First-principles data

formula, symmetry, observed, method, volume [Å3/atom]
Sc5S2, C2/c, -, PBEsol, 19.4
In2SrS4, No. 97, In2SrS4 (Fddd): volume = 25.66 Å³/atom (diffraction), PBEsol+D3(BJ), 24.2
Mg3ZrCu4, R-3m, -, r²SCAN, 15.7
SnPdSc, No. 189, -, PET-OMAD-S (machine-learned potential), 18.9
Zn2GaNO2, Cmc21, -, PBEsol, 11.7
Bi2CuK4Cs, No. 166, -, PBEsol, 38.1
Al2Zn3Cu4, No. 164, -, r²SCAN, 12.8
Ga6Se5S, Cm, -, rVV10, 25.1
ordered Cs0.5Li0.5I, No. 129, -, PBEsol+SOC, 39.8
InZnPS, No. 160, -, PBEsol, 22.5
Bi4Ti, No. 15, -, r²SCAN, 29.2
AgPd4O8, No. 12, -, PBEsol, 13.6